First-principles data

At the DFT (r2SCAN) level, Heusler SnPd2Sc shows a volume of 17.5 A^3/atom. As measured, it has a volume of 17.19 Å³/atom (diffraction).
At the hybrid DFT (HSE06) level, orthorhombic Pb2Cs2O3 (space group Pnma) shows a volume of 29.3 A^3/atom.
According to DFT (r2SCAN), trigonal Ir16Y7LiO48 (space group P31m) has a volume of 12.4 A^3/atom.
At the r2SCAN+rVV10 level, orthorhombic BaSb2Te4 (space group Pnma) shows a volume of 35.4 A^3/atom.
According to DFT (r2SCAN), monoclinic V8Ag7O24 (space group P2) has a volume of 14.6 A^3/atom.
According to DFT (r2SCAN), tetragonal Pt3Y3Pr2 (space group P-421c) has a volume of 25.7 A^3/atom.
At the DFT (r2SCAN) level, tetragonal PtY16Si11 (space group P-4) shows a volume of 24.2 A^3/atom.
At the r2SCAN+rVV10 level, hexagonal Pd2Sc (space group P6222) shows a volume of 16.3 A^3/atom.
According to DFT (r2SCAN), orthorhombic SiC2 (space group Pna21) has a volume of 9.2 A^3/atom.
At the DFT (r2SCAN) level, YPd5Al2 (space group I4/mmm) shows a volume of 15.7 A^3/atom.
According to r2SCAN+rVV10, triclinic CuBi3Cs12O11 (space group P1) has a volume of 27.5 A^3/atom.
According to r2SCAN+U, MgNi3O4 (space group P63mc) has a volume of 9.3 A^3/atom.
According to DFT (r2SCAN), rhombohedral NaTi2As3O12 (space group R-3c) has a volume of 14.1 A^3/atom.
At the DFT (r2SCAN) level, tetragonal LiNa7 (space group P4/nmm) shows a volume of 35.5 A^3/atom.
According to r2SCAN+rVV10, Cs2NaLi3Bi2 (space group R3m) has a volume of 34.4 A^3/atom.
According to r2SCAN+rVV10, tetragonal LaSr4AsSe4 (space group I4/mmm) has a volume of 30.1 A^3/atom.